DFT results

| formula | space group | case | expt. | method | remark | volume [Å³ per atom] |
|---|---|---|---|---|---|---|
| CrSO6 | P4mm | - | - | DFT-PBEsol | - | 12.9 |
| yttrium indium nitride (YIn3N4) | Pm-3m | - | - | SevenNet-0+D3(BJ) (machine-learned potential) | - | 13.3 |
| hafnium tin oxide (HfSn3O8) | Pmmm | - | - | DFT-PBEsol | - | 10.9 |
| wurtzite GaSb | P63mc | - | - | DFT-PBEsol | - | 28.6 |
| FeZnTe2 | R3m | - | - | DFT (LDA) | not the ground state | 25.7 |
| face-centered cubic Re | - | - | Re (P63/mmc): volume = 14.71 Å³/atom (diffraction) | LAK | - | 15.0 |
| chromium molybdenum oxide (Cr3MoO12) | P4 | - | - | PET-MAD-S 1.6 (machine-learned potential) | doubtful: it relaxed to a cell whose proportions differ from the given one's by over 8% | 13.1 |
| YSc6InN8 | Cmmm | - | - | vdW-DF-cx | - | 11.9 |
| GaAlN2 | P3m1 | P3m1 order with 38% unlike pairs | - | SevenNet-0 (machine-learned potential) | - | 11.2 |
| CuSn4 intermetallic | Ccce | - | - | DFT-PBEsol | - | 23.3 |
| MgHfAs2 | R-3m | - | - | PET-OMAD-S (machine-learned potential) | - | 20.1 |
| RbBi2 intermetallic | Fd-3m | - | - | DFT-r2SCAN | - | 37.4 |